Simulation summary

## wurtzite InSb (P63mc), +2.4% uniaxial strain along [1-100]
PBE+D3 results
remark: without LO-TO splitting
highest optical phonon frequency at Γ: 173 cm-1
measured: unstrained InSb (zinc blende, F-43m): highest zone-centre phonon = 180 cm⁻¹ (Raman spectroscopy)

## LaLuTa2S8 (Cm)
PBE results
D_calc: 5.375 g/cm3
average nearest-neighbor distance: 2.445 Å
lattice constant a: 18.15 Å
b-axis length: 4.773 Å
c: 6.651 Å
lattice angle β of the conventional cell: 90.80 °

## α-Sn (Fd-3m, cubic)
GFN1-xTB (tight binding) results
bulk elastic modulus: 59 GPa
measured: bulk modulus = 42.5 GPa (semiconducting form)

## ordered Mg0.5Zn0.5O (R-3m, rhombohedral), under biaxial strain of +1% in the (0001) plane
PBE results
static εr: 20

## InB2N3 (Amm2)
rev-vdW-DF2 results
remark: doubtful: the gap is so narrow that the bands may be inverted
CBM effective mass: 0.37 m0

## Co2HfSi2 (I4/mmm, tetragonal), under biaxial strain of +1.6% in the (001) plane
MACE-MPA-0 (machine-learned potential) results
strain energy per atom: 5.276 meV atom⁻¹
mean in-plane stress σ∥ (positive = tensile): 3.865 GPa

## Ba2SrO3 (P-3m1), at 1 GPa
rigid-ion Morse (force field) results
mean atomic volume: 19 A^3/atom

## WReSe4 (P-6m2, hexagonal)
LDA results
remark: doubtful: it includes the strain energy of another functional's geometry
formation energy: -0.4 eV/atom

## RuAu4 (R-3m, rhombohedral)
SevenNet-0 (machine-learned potential) results
elastic stiffness constant C44: 11.12 GPa
Voigt-Reuss-Hill Poisson ratio ν_VRH: 0.411
polycrystalline longitudinal elastic wave velocity vl: 3.015 km s⁻¹
transverse elastic wave velocity in the polycrystal: 1.173 km s⁻¹
Debye temperature ΘD from the average sound velocity: 153.7 K

## cubic ScN
PBE results
mean atomic volume: 11 A^3/atom
measured: volume = 10.94 Å³/atom (diffraction)

## Ga3AlP3As (Amm2, orthorhombic), under uniaxial strain of +2.4% in the [100] direction, other dimensions fixed
PET-OMAD-S+D3(BJ) (machine-learned potential) results
strain energy per atom: 5.058 meV atom⁻¹
uniaxial stress (tension positive): 3.297 GPa

## BiF5 (I4/m, tetragonal)
r2SCAN+D3(BJ) results
remark: without LO-TO splitting
highest optical phonon frequency at Γ: 598 cm-1
measured: highest zone-centre phonon = 618 cm⁻¹ (powder, 293 K, infrared spectroscopy)

## GaN (P-6m2)
r2SCAN+rVV10 results
frequency of the lowest Γ-point optical mode (negative values denote imaginary frequencies): -88.34 cm-1

## AuAgTe4 (P2/c), -4.5% biaxial strain in the (100) plane
PBE+D3(BJ) results
mean atomic volume: 26 A^3/atom
measured: unstrained AuAgTe4 (P2/c): volume = 27.76 Å³/atom (diffraction)

## Sr2BN2I (R-3m, rhombohedral)
HSE06@PBE results
calculated minimum direct energy gap: 4.098 eV

## cubic Rb3Bi
SCAN results
mean atomic volume: 45 A^3/atom

## LaSiGeTaO8 (I-4m2, tetragonal), under biaxial strain of -1.5% in the (100) plane
SCAN results
calculated band gap: 3.5 eV

## ordered In0.4Ga0.6N (R3m, rhombohedral)
r2SCAN0 results
calculated minimum direct energy gap: 2.168 eV
measured: In0.4Ga0.6N (alloy, P63mc): band gap = 2.05 eV (film, optical transmission)

## Mg5HgTe6 (P3m1)
PBE results
formation energy: -0.8 eV/atom

## ordered Zr0.5Ti0.5S2 (I-4m2, tetragonal), under biaxial strain of -1% in the (110) plane
PBEsol results
calculated band gap: 0.0 eV

## Ge2Ga2Te5 (P-3m1), +3% biaxial strain in the (0001) plane
LDA results
remark: doubtful
DOS near EF (about ±0.2 eV): 0.413 states/eV per atom

## MnFe4 (I4/mmm, tetragonal)
PBEsol results
remark: doubtful
magnetic moment: 1.4 μB per atom

## GeBiSbSe4 (I-4m2, tetragonal)
LDA results
frequency of the lowest Γ-point optical mode (negative values denote imaginary frequencies): -125.4 cm-1

## rock-salt NaF (Fm-3m)
PBE results
remark: without LO-TO splitting
highest optical phonon frequency at Γ: 237 cm-1
measured: highest zone-centre phonon = 250.5 cm⁻¹